Crystal; Symmetry; System; Theory; Remark; Highest zone-center phonon [cm⁻¹]; experiment
LaGaAl3; I4mm; -; PET-MAD-S 1.6 (machine-learned potential); without LO-TO splitting; 341; -
intermetallic WAl₂Cu; P4/mmm; -; GGA-PBEsol; without LO-TO splitting; 299; -
cesium strontium fluoride Cs₂SrF₄; I4/mmm; biaxially strained by +1% in the (001) plane, cell otherwise fixed; GGA-PBEsol; without LO-TO splitting; 336; -
GaNaO₈Se₂; C2/m; in the unit cell of AgGaSe₂O₈; GGA-PBEsol; without LO-TO splitting; 966; -
intermetallic Ta₃Cr; P4/mmm; biaxial ε∥ = +2%, (100) plane; r²SCAN; without LO-TO splitting; 252; -
O₈PbSiSn₂; C2/m; -; r²SCAN; without LO-TO splitting; 782; -
gold silver chloride AuAgCl₆; R-3; -; PBEsol+D3(BJ)-ATM; without LO-TO splitting; 314; -
intermetallic Zr₃CoZn₂; P4/mmm; -; HSEsol; "not the ground state; doubtful; without LO-TO splitting"; 230; -
LiAg2SbS4; I-4; -; HSE; without LO-TO splitting; 367; -
YAgO2; P63/mmc; at 12 GPa; GGA-PBEsol; without LO-TO splitting; 724; -
NiCu3; Pmmm; -; HSE; without LO-TO splitting; 257; -
rubidium lithium oxide RbLiO; F-43m; -; SevenNet-0 (machine-learned potential); without LO-TO splitting; 231; -
intermetallic Ti₅Ir; Cmmm; -; GGA-PBEsol; without LO-TO splitting; 269; -
ε-Hf₃N₂; -; external pressure of 4.5 GPa; PET-MAD-S 1.6 (machine-learned potential); without LO-TO splitting; 527; -
bismuth thallium fluoride BiTlF₆; R-3; -; GGA-PBEsol; without LO-TO splitting; 503; -
HgPAs; R3m; -; PET-OMat-S (machine-learned potential); "doubtful: it relaxed to a cell whose proportions differ from the given one's by over 8%; without LO-TO splitting"; 414; -
magnesium hafnium nitride MgHf₃N; Pm-3m; -; GGA-PBEsol; without LO-TO splitting; 550; -
AgAl₃As₂Te₂; P-4m2; -; PET-OMAD-S (machine-learned potential); without LO-TO splitting; 364; -
perovskite KO₃Ta; -; +2% axial strain along [111] at fixed cross-section; PET-OMAD-S (machine-learned potential); without LO-TO splitting; 511; unstrained KO3Ta (cubic perovskite, Pm-3m): highest zone-centre phonon = 838 cm⁻¹ (232 K, infrared reflectance)
ordered In₀.₇₅Ga₀.₂₅P₀.₂₅As₀.₇₅; R3m; -; GFN1-xTB (tight binding); without LO-TO splitting; 321; -
ruthenium sulfide RuS₂; P4₂/mnm; -; GGA-PBEsol; without LO-TO splitting; 483; -
Pt3Au6ZnHg2; Cmm2; -1% biaxial strain in the (100) plane; PET-OMat-S (machine-learned potential); without LO-TO splitting; 157; -
intermetallic VW₂; I4/mmm; -; r²SCAN; without LO-TO splitting; 312; -
ordered CuIn₀.₅Ga₀.₅S₂; I-4; +1.8% shear, axes [001] and [110]; HSE; without LO-TO splitting; 346; -
ordered Cd₀.₂₅Zn₀.₇₅Te; R3m; uniaxial strain ∥ [11-20]: +4.5%; GGA-PBEsol; without LO-TO splitting; 191; -
ordered In₀.₅Al₀.₅P₀.₅As₀.₅; R3m; -; GGA-PBEsol; without LO-TO splitting; 414; -
YGa3N4; Pmm2; -; GGA-PBEsol; without LO-TO splitting; 677; -
intermetallic Pt₃Al; Pm-3m; biaxial ε∥ = -3.6%, (001) plane; MEAM (force field); without LO-TO splitting; 400; -
gold palladium antimonide AuPdSb; F-43m; -; PET-OMat-S (machine-learned potential); without LO-TO splitting; 143; -
K3Ta2SbO9; P-3m1; -; GGA-PBEsol; without LO-TO splitting; 891; -
copper silicide Cu₃Si; Pm-3m; -; HSE; without LO-TO splitting; 266; -
CuAu-type CuInS₂; -; biaxial ε∥ = +3%, (100) plane; LDA; without LO-TO splitting; 300; unstrained CuInS2 (I-42d): highest zone-centre phonon = 328 cm⁻¹ (infrared spectroscopy)